r²SCAN gives a Mn2FeCo(11-20) slab [R3m] (4.9 Å slab) a net spin moment of 3.2 μ_B/atom.

BEEF-vdW predicts that Sb2Te3 [C2/m] has a Hill shear modulus of 14.27 GPa, a Hill-averaged Young's modulus of 34.95 GPa and a Hill-averaged Poisson ratio of 0.225. In experiments on Sb2Te3 (R-3m), the shear modulus is 18 GPa (polycrystal, 300 K, resonant ultrasound) and the Young's modulus is 45 GPa (polycrystal, 300 K, resonant ultrasound).

GGA-PBEsol gives the (110) surface of TiRhCuSn [F-43m] (6.6 Å film) a surface energy γ of 1.6 J/m^2.

HSEsol predicts that Ru4Rh5 [I4/mmm] has a DOS near E_F (about ±0.4 eV) of 0.701 states/eV per atom.

r²SCAN gives a v(Cu)^× center (site 4 of 6) in Cu11Ga3 [Pm] (28-atom host supercell, Ga-rich regime) a defect formation energy of 0.7 eV.

BLYP+D3(BJ) gives gallium(II) sulfide (GaS) [Amm2] a theoretical band-gap energy of 1.7 eV. Measurements on GaS (layered hexagonal, P63/mmc) find a band gap of 2.52 eV (photoconductivity spectroscopy).

HISS predicts that the (110) surface of RbHgF2Br [P21/m] (11.7 Å film) has a theoretical band-gap energy of 4.5 eV.

HSE gives a neutral Pd vacancy in TaPdCu4 [F-43m] (24-atom cell) a DOS near E_F (about ±0.4 eV) of 0.380 states/eV per atom.